## HfZrO4 (Pc), (010) surface, 5.0 Å film
DFT-PBEsol results
EA: 3.8 eV

## Hg2SSe (P3m1), (11-20) surface, 4.3 Å film
DFT-PBE results
EA: 4.0 eV

## calcium molybdenum oxide, (001) film, thickness: approx. 8 Å
DFT-PBEsol results
EA: 4.1 eV

## zinc blende ZnS, (110) face, film thickness 9.5 Å
HSE06@PBE results
EA: 3.2 eV
experiment: electron affinity 3.8 eV ((110) face, photoemission ionisation energy minus band gap)

## MgCdTe2 (R3m), (11-20) surface, 6.9 Å film
DFT (r2SCAN) results
EA: 3.4 eV

## In3Sb3Se2STe6, sheet
hybrid DFT (HSE06) results
remark: doubtful
EA: 4.9 eV

## TlIn2I3, sheet
DFT-PBE results
EA: 2.7 eV

## ordered In0.5Ga0.5Se (P3m1), sheet, number of layers: 1
DFT (r2SCAN) results
remark: doubtful
EA: 4.1 eV

## aluminium arsenide, (110) face, film thickness 6.1 Å
DFT (r2SCAN) results
EA: 5.0 eV
experiment: AlAs (F-43m): electron affinity 3.5 eV (approximate value)

## Sb4SSe3Te2 (Cm), sheet, 2 layers
rev-vdW-DF2 results
remark: doubtful
EA: 5.6 eV

## In2GaSb3Te9, sheet
PBE0@PBE results
remark: doubtful
EA: 4.6 eV

## ordered AlP0.5As0.5 (Cm), (010) face, film thickness 6.0 Å
DFT-PBE results
EA: 5.1 eV